First-principles data

At the DFT-r2SCAN level, Mn4InAl3 in Pmmm shows a net moment of 0.0 μB per atom.
At the DFT-r2SCAN level, YNi3B in Imma shows a net moment of 0.0 μB per atom.
According to DFT-HSE06, LiDyO₂ in P2₁/c (remark: 4f moments left out) has a net moment of 0.0 μB per atom.
According to DFT-r2SCAN, ZnNiF₄ in P2₁/c has a net moment of 0.0 μB per atom.
At the DFT-r2SCAN level, YSbO₄ in P2/c shows a net moment of 0.0 μB per atom.
At the DFT-r2SCAN level, epsilon-tricobalt nitride shows a net moment of 0.0 μB per atom.
According to r2SCAN+U, Mg₃Cr₂Si₃O₁₂ in Ia3̄d has a net moment of 0.0 μB per atom.
At the r2SCANh level, PbCuO₂Br in Cmmm shows a net moment of 0.0 μB per atom.
At the DFT-r2SCAN level, TaO₂I in Cmcm shows a net moment of 0.0 μB per atom.
According to DFT-r2SCAN, lithium thiophosphate (Li₃PS₄) in I4₁ has a net moment of 0.0 μB per atom.
According to DFT-r2SCAN, Na4Fe2O5 in P-1 has a net moment of 0.0 μB per atom.
At the DFT-r2SCAN level, Hf₃Fe₄Ge₄ in Immm shows a net moment of 0.0 μB per atom.
According to DFT-r2SCAN, ScCo₄Si₂ in P4₂/mnm has a net moment of 0.8 μB per atom.
According to DFT-PBE, ErSeI in Pmmn (remark: 4f moments left out) has a net moment of 0.0 μB per atom.
According to DFT-r2SCAN, TiGa in I4₁/amd has a net moment of 0.0 μB per atom.
At the DFT-r2SCAN level, 12R-BaFeO₃ (remark: the magnetic order is undecided) shows a net moment of 0.3 μB per atom. Experiment gives BaFeO3 (cubic perovskite, Pm-3m) a saturation moment per atom of 0.7 μB (powder, in a saturating field, magnetisation).